DFT results

formula  symmetry  system  measured  functional  remark  result
RuPtAgAl  F-43m  -  -  HSEsol  -  computed bandgap 0.00 eV
BaHfP2  R-3m  -  -  HSE06 hybrid DFT  -  B_0 77 GPa
Al9Y3N2  P-3m1  -  -  HSE06 hybrid DFT  -  E_form -0.36 eV/atom
ZnRu4Ni2Hf  No. 38  -2.25% biaxial strain in the (001) plane  -  HSEsol  -  volume 13.0 A^3/atom
C24H18N6  No. 2  at 1 GPa  C24H18N6 (P-1) at ambient pressure: volume = 10.20 Å³/atom (298 K, diffraction)  r2SCAN+D3(BJ)  -  volume 9.0 A^3/atom
In2AuIrMg4  No. 187  -  -  MACE-MPA-0 (machine-learned potential)  -  E_form -0.32 eV/atom
FeNaCs2Br6  No. 225  -  -  GGA-PBEsol  not the ground state  volume 31.7 A^3/atom
PtCoGeSi  No. 26  -  -  DFT-LDA  -  volume 13.4 A^3/atom